Computed values

PbSiGe2 (No. 160) by PET-MAD-S 1.6 (machine-learned potential) → formation energy 0.2 eV/atom
TaSiC2 (No. 156), (0001) in-plane biaxial strain of +1.5% by DFT (PBE) → strain normal to the (0001) plane -0.886 %
AgGaO2 (P4/mmm) by DFT-LDA → volume 12 Å³/atom [expt.: AgGaO2 (Pna21): volume = 13.59 Å³/atom (293 K, diffraction)]
cubic perovskite caesium magnesium fluoride, uniaxial strain ∥ [111]: -3% by DFT (PBEsol) → lattice constant a 4.159 Å, density 4.949 g/cm³, mean distance to the nearest neighbour 2.245 Å, shortest distance from Mg to its first shell of neighbours 2.080 Å, longest distance from Mg to its first shell of neighbours 2.080 Å, mean transverse strain 0.682 %